hybrid DFT (HSE06) gives SnKI3 in Pnma a calculated band gap of 2.70 eV.

In experiments on Bi4Si3O12 (I-43d), the volume is 14.38 Å³/atom (diffraction). DFT (PBE) gives Bi4Si3O12 in P-43m a volume of 28.4 Å³/atom.

DFT (r2SCAN) gives GaCuI4 in I-4 a density of 4.69 g/cm³, an energy above competing phases of -32 meV/atom and a cohesive energy of 2.44 eV/atom.

DFT (PBE) gives PbFCl-type ZrOS an energy of formation of -2.48 eV/atom.

DFT (r2SCAN) gives GaFeLa2O6 in R-3 a net moment of 0.00 μB/atom.

DFT (PBEsol) predicts that CsSbTeO6 in Imma has an energy of formation of -1.43 eV/atom.

DFT (r2SCAN) predicts that InTlO2F2 in F222 has a net moment of 0.00 μB/atom.

r²SCAN+rVV10 predicts that Rb2SiS3 in C2/m has an energy of formation of -1.32 eV/atom.

Experimentally, ZnAg2SiS4 (Pc) has a density of 4.366 g/cm³ (monoclinic, calculated from X-ray cell). DFT (r2SCAN) gives wurtzite-kesterite ZnAg2SiS4 a density of 4.36 g/cm³, an energy above competing phases of -15 meV/atom and a cohesive energy of 3.58 eV/atom.

DFT (r2SCAN) gives GdPtGa in P-62m a volume of 19.9 Å³/atom.

hybrid DFT (HSE06) predicts that ScZnLuTe4 in Imma has a calculated least direct gap of 0.23 eV.

r²SCAN+rVV10 gives ZnNi2B2 in Cmmm an energy of formation of -0.18 eV/atom.

DFT (r2SCAN) predicts that Ir7Sc4As6 in Im-3m has a volume of 16.1 Å³/atom.

DFT (r2SCAN) predicts that Ni2CsTe2 in I4/mmm has a volume of 27.1 Å³/atom.

r²SCAN+rVV10 gives SbTeCl in P63mc a volume of 31.2 Å³/atom.

DFT (r2SCAN) gives Zn2MoPN5 in Cc a density of 4.58 g/cm³, an energy above competing phases of 140 meV/atom and a cohesive energy of 4.36 eV/atom.